DFT results

MACE-MPA-0 (machine-learned potential) run on NpS2 (space group P4/nmm) finished: enthalpy of formation = -1.27 eV/atom
PBEsol run on LaAlSe2 (space group Cm) finished: enthalpy of formation = -1.39 eV/atom
PBEsol run on PrFeSiGe (space group Amm2), -3% uniaxial deformation along [001] finished: net magnetic moment μ = 0.47 Bohr magnetons per atom
BEEF-vdW run on Cu3Ga2Sn (space group Amm2) finished: theoretical band gap = 0.00 eV
r2SCAN run on ScTiRu6B (space group P4/nmm) finished: atomic volume = 13.8 Å³ per atom
PBEsol run on MnBAsO (space group Pmc2_1), at a pressure of 6 GPa finished: first-shell B bond distance (max.) = 1.379 Å, (V − V_0)/V_0 = -8.358 %
vdW-DF2 run on Ir4AgCu (space group Amm2), +2.4% uniaxial strain along [010] finished: theoretical band gap = 0.00 eV
r2SCAN run on BeAs2 (space group P2_1/c), at a pressure of 5 GPa finished: atomic volume = 18.2 Å³ per atom
PBEsol run on CsPrCdSe3 (space group Cmcm) finished: first-shell Se bond distance (max.) = 2.976 Å
r²SCAN+D3(BJ) run on I3F (space group Cmc2_1) finished: atomic volume = 36.1 Å³ per atom
r²SCAN+D3(BJ) run on Nb2W2S7Se (space group P3m1), +5.4% shear strain between [1-100] and [0001] finished: near-Fermi-level density of states (DOS, window half-width ≈ 0.4 eV) = 0.359 states/eV per atom, strain-induced change in total energy = 1.784 meV/atom, τ_shear = 0.366 GPa
r²SCAN+rVV10+SOC run on Cs2LuScTe4 (space group R-3m) (remark: doubtful: it includes the strain energy of another functional's geometry) finished: enthalpy of formation = -1.52 eV/atom
rev-vdW-DF2 run on PbSe (lead selenide) (space group I4/mmm) finished: atomic volume = 29.4 Å³ per atom [measured: PbSe (Fm-3m): volume = 28.45 Å³/atom (120 K, diffraction)]
LDA run on CoN (space group Fm-3m) finished: near-Fermi-level density of states (DOS, window half-width ≈ 0.4 eV) = 1.441 states/eV per atom
PBEsol+D3 run on In2PbS5 (space group P1), in the In2SnS5 lattice finished: reciprocal of the direction-averaged inverse hole effective mass = 0.713 m_e
HSE06+D3 run on CClN (space group Pmmn), at a pressure of 4.5 GPa finished: electron effective mass m* = 0.71 m_e